DFT results

PBEsol run on trigonal Cd3ZnTe4 [P3m1] (remark: without LO-TO splitting) finished: highest Γ-point phonon frequency = 180 1/cm
PBEsol run on orthorhombic CdMg4Se4Te [Imm2] finished: Debye temperature ΘD from the average sound velocity = 211.4 K
rVV10 run on monoclinic PtSeSO8 [Cm], -0.8% biaxial strain in the (010) plane finished: calculated band gap = 1.65 eV
evGW@r²SCAN run on rhombohedral SiP [R-3m], at 3 GPa finished: calculated band gap = 0.59 eV; vs observed: SiP (Cmc21) at ambient pressure: band gap = 1.71 eV
PBEsol run on Ru3Ga [I4/mmm] finished: ΔHf = 0.01 eV per atom
LDA run on TiO2(B) [C2/m], +1.5% uniaxial strain along [001] finished: calculated direct gap Eg,dir = 2.898 eV; vs observed: unstrained TiO2 (anatase, I41/amd): smallest direct gap = 3.5 eV
HSE06 run on monoclinic BaSrGeSe4 [Pm] (remark: doubtful: it includes the strain energy of another functional's geometry) finished: ΔH_mix relative to Ba2GeSe4 (P21/m) and Sr2GeSe4 (P21/m) = 7.251 meV atom⁻¹
rSCAN run on orthorhombic GaAl2P2As [Imm2] finished: cell volume per atom = 21.2 Å^3/atom
HSE06 run on Rb2LiScCl6 [Fm-3m] finished: calculated band gap = 5.41 eV
PBEsol run on Mg3HgTe4 [P-43m] (remark: doubtful: two programs disagree under PBEsol) finished: average linear CTE at room temperature = 3.464 10⁻⁶/K
PBEsol run on trigonal Li2ZrF6 finished: calculated band gap = 6.86 eV
r2SCAN run on rhombohedral Y2SnN [R-3m] finished: e-ph resistivity at room temperature (I ∥ ab) = 24.69 μΩ·cm, phonon-limited resistivity along the c axis at room temperature = 92.11 μΩ·cm, electron-phonon coupling constant λ = 0.346, mean free path le of conduction electrons at room temperature = 7.360 nm
PBEsol run on tetragonal Mn2FeAl3 [P4/mmm], +6.75% shear strain between [001] and [110] finished: lowest optical-branch frequency at the BZ center (negative for an imaginary mode) = 155.2 1/cm
vdW-DF2 run on tetragonal LuIn2Al [P4/mmm] finished: C33 = 65.89 GPa, C44 = 18.93 GPa, ν (Hill average) = 0.310, polycrystalline P-wave velocity = 3.071 km/s, isotropic aggregate VS = 1.612 km/s, Debye temperature ΘD from the average sound velocity = 184.2 K
HISS run on triclinic Cu2ScInS3Te [P1] finished: orientationally averaged effective hole mass (harmonic average) = 0.881 m_0
optB88-vdW run on monoclinic MgCdZnSe2S [C2] (remark: doubtful: it includes the strain energy of another functional's geometry) finished: ΔHf = -0.94 eV per atom
LDA run on orthorhombic NbIr [Cmmm] finished: calculated band gap = 0.00 eV; vs observed: NbIr (phase not stated): band gap = 0 eV (a metal, no gap)
r²SCAN+D4 run on monoclinic InAl2S3 [C2/m] finished: orientationally averaged effective hole mass (harmonic average) = 1.293 m_0
MACE-MPA-0 (machine-learned potential) run on trigonal Zr6C2N [P-31m] finished: bulk modulus = 127 GPa
PBEsol run on LuCuOTe [P4/nmm] finished: bulk modulus = 87 GPa
PBEsol run on tetragonal CdZnGeSe4 [I-4] finished: bulk modulus = 39 GPa
r2SCAN run on tetragonal LaOBr [P4/nmm] finished: lowest optical-branch frequency at the BZ center (negative for an imaginary mode) = 90.05 1/cm, mean κ_lat (T = 300 K) = 4.974 W/mK, in-plane (⊥ c) lattice thermal conductivity at room temperature = 6.589 W/mK, c-axis component of the lattice thermal conductivity tensor at room temperature = 1.743 W/mK, Tr(κL)/3 at room temperature with zero isotopic mass variance = 5.006 W/mK
PBEsol+DMFT run on tetragonal HfTiNbSn [P4mm] finished: maximum PM-phase persistent d-shell moment = 0.108 μ_B, largest unscreened (instantaneous) d-shell local moment = 1.729 μ_B, quasiparticle mass enhancement factor m*/mb = 1.105
HSE06 run on In2Al2P3As [P3m1], on the lattice of Ga2Al2P3As finished: calculated band gap = 1.58 eV
HISS run on cotunnite-type CaF2 finished: calculated band gap = 11.26 eV; vs observed: CaF2 (Fm-3m): band gap = 12.0 eV
PBEsol run on MgZnO2 [R3m], at 4 GPa (remark: without LO-TO splitting) finished: highest Γ-point phonon frequency = 560 1/cm
PBEsol run on rhombohedral Mg2Ga2O5 [R3m] (remark: doubtful) finished: orientationally averaged effective hole mass (harmonic average) = 3.013 m_0
HSE06+D3(BJ) run on ZrTiSe2Te2 [P2/m] finished: density of electronic states g(E) within roughly 0.2 eV on either side of the Fermi level = 0.163 states/eV per atom, polycrystalline shear modulus in the Voigt-Reuss-Hill approximation = 29.69 GPa, Young's modulus E in the Hill approximation = 70.73 GPa, ν (Hill average) = 0.191
r2SCAN run on tetragonal CuAl5 [P4/mmm] finished: calculated band gap = 0.00 eV
PET-OMat-S (machine-learned potential) run on rhombohedral BePb3STe3 [R3m] finished: ΔHf = -0.32 eV per atom
r2SCAN run on tetragonal Mg3BN3 [P4/mmm], started as P4/mmm finished: ΔHf = -0.99 eV per atom
r2SCAN run on tetragonal HgZnS2 [I-42d], at 4.5 GPa (remark: without LO-TO splitting) finished: highest Γ-point phonon frequency = 349 1/cm